Q: What does GGA-PBEsol give for Ga2SrSiN4 [I-42m]?
A: The static dielectric constant κ is 13.2.

Q: What does GGA-PBEsol give for K2HfNbO6 [Fm-3m] (remark: without LO-TO splitting)?
A: The maximum zone-center phonon frequency (no LO-TO splitting) is 847 cm⁻¹.

Task: estimate the rVV10 result for SeO2 [P42/mbc] (remark: without LO-TO splitting).
Answer: maximum zone-center phonon frequency (no LO-TO splitting) 868 cm⁻¹

Q: What does GGA-PBEsol give for gold aluminum sulfide (AuAlS2) [C2/c] ((001)-plane biaxial strain: +0.75%)?
A: The strain energy E_s is 0.804 meV/atom and the mean in-plane stress σ_∥ (positive = tensile) is 0.927 GPa.

Task: estimate the GGA-PBEsol result for MgRbH2F [P4/mmm].
Answer: static dielectric constant κ 8.5

Q: What does B1WC give for magnesium aluminum niobium oxide (Mg2AlNbO6) [R3]?
A: The theoretical E_g^dir is 5.376 eV.

Q: What does r2SCAN meta-GGA give for cobalt metavanadate (CoV2O6) [C2/m] (remark: without LO-TO splitting)?
A: The maximum zone-center phonon frequency (no LO-TO splitting) is 967 cm⁻¹.

Q: What does DFT-LDA give for hafnia (HfO2) [P-3m1] (remark: without LO-TO splitting)?
A: The maximum zone-center phonon frequency (no LO-TO splitting) is 570 cm⁻¹.
In experiments on HfO2 (P21/c), the highest zone-centre phonon is 773 cm⁻¹ (Raman scattering).